W3MoRu2 (Amm2) by PBEsol => density of states N(E) averaged over approximately E_F ± 0.2 eV 0.820 states/eV per atom
1T-ZrSe₂, fixed SnSe₂ cell by HSE06 => calculated bandgap 0.8 eV [measured: unstrained ZrSe2 (P-3m1): band gap = 1.2 eV]
K2PtH6 (Fm-3m) by PBE => calculated bandgap 4.0 eV
GaBNAs (R3m) by PET-MAD-S 1.6 (machine-learned potential) => formation energy from the elements -0.3 eV/atom
AlVC₂ (P3m1) by revTPSS => density of states N(E) averaged over approximately E_F ± 0.2 eV 0.264 states/eV per atom
CsTiCl₃ (P6₃/mmc) by PBE (remark: doubtful: the k-mesh, or the interpolation on it, may be too coarse) => largest atomic spin magnetic moment 0.895 μB
Ta₃NbCo₈ (R3m), +1.5% (0001) biaxial strain by PET-OMat-S (machine-learned potential) => energy difference ΔE with respect to the unstrained lattice 7.146 meV atom⁻¹, average of the two in-plane principal stresses (tension taken as positive) 5.920 GPa
Fe (Fm3̄m) by LAK (remark: doubtful) => electronic density of states at the Fermi level N(E_F) 1.675 states/eV per atom, average Fermi velocity 3.606 10⁵ m/s
La₄LuSc₃O₁₂ (P1̄), applied [010]–[100] shear of +3% by r2SCAN => nearest-neighbor distance averaged over all atoms 2.164 Å, minimum first-shell distance around Sc 2.070 Å, largest Sc–ligand distance in the first coordination shell 2.162 Å
Li₄InVO₆ (Cm) by PBEsol => formation energy from the elements -2.1 eV/atom
MgPbSe2 (R-3m) by PBE => formation energy from the elements -0.9 eV/atom
β-Sn₃N₄ by HSE06@PBE => calculated bandgap 1.3 eV [measured: Sn3N4 (Fd-3m): band gap = 1.6 eV (powder, soft X-ray absorption and emission spectroscopy)]
Nb₄ZrN₅ (R3̄m) by LDA => density of states N(E) averaged over approximately E_F ± 0.2 eV 0.463 states/eV per atom
CuSnO₂ (P4mm) by LDA => density of states N(E) averaged over approximately E_F ± 0.2 eV 0.444 states/eV per atom, average Fermi velocity 3.446 10⁵ m/s
HfMn₂ (P6₃/mmc), +2% (112̄0) biaxial strain by LDA => out-of-plane strain normal to (112̄0) -2.570 %
AgIn2 (I4/mcm) by PET-OMat-S (machine-learned potential) => relative energy vs. the I4/mmm polymorph 49.03 meV atom⁻¹